Calculated properties

Crystal & Space group & System & Method & Remark & Result & measured \\
\hline
InMo3 & Pm-3n & - & DFT (r2SCAN) & - & lowest optical phonon at the zone centre (negative if imaginary) 96.97 cm⁻¹ & - \\
Ga2HfLa & Cmmm & - & revTPSS & - & density of states within about 0.4 eV of the Fermi level 0.801 states/eV per atom & - \\
Be3Fe & P4/mmm & -1.6% uniaxial strain parallel to [110] & PBEsol+DMFT & not the ground state & largest lasting moment of a d shell in the paramagnet 0.756 μB; largest instantaneous moment of a d shell 1.661 μB; mass enhancement of the quasiparticles 2.300 & - \\
S2Se4SnZr2 & P3m1 & - & rVV10 & - & lowest optical phonon at the zone centre (negative if imaginary) 21.28 cm⁻¹ & - \\
MoPd3 & R-3m & shear strain of +6.75% between the [1-100] and [11-20] directions & EAM (force field) & without LO-TO splitting & top optical phonon 206 cm-1 & - \\
FeSn4 & I4/mmm & - & DFT-PBEsol & - & transverse speed of sound in a polycrystal 2.386 km/s; elastic Debye temperature 279.7 K & - \\
Mg2AgAlSe4 & I-42m & - & DFT (r2SCAN) & - & volume 25.5 Å³/atom & - \\
BaBiO6PbTa & Cm & - & DFT (r2SCAN) & - & volume 15.6 Å³/atom & - \\
Ni2Si2Zr & I4/mmm & at 7.5 gigapascals & DFT-PBEsol & - & lattice constant a 3.679 Å; lattice constant c 9.551 Å; density 6.803 g/cm³; mean distance to the nearest neighbour 2.346 Å; shortest distance from Si to its first shell of neighbours 2.223 Å; longest distance from Si to its first shell of neighbours 2.280 Å & Ni2Si2Zr (I4/mmm) at ambient pressure: a = 3.75, c = 9.68 Å (diffraction) \\
MnNiGa & P63/mmc & - & DFT-PBEsol & - & volume 12.1 Å³/atom & - \\
ordered Mg0.5Zn0.5Se0.25S0.75 & C2 & - & DFT (r2SCAN) & - & energy of formation -1.27 eV/atom & - \\
wolframite InO4Ta & - & - & PET-MAD-S 1.6 (machine-learned potential) & - & volume 12.0 Å³/atom & volume = 11.98 Å³/atom (diffraction) \\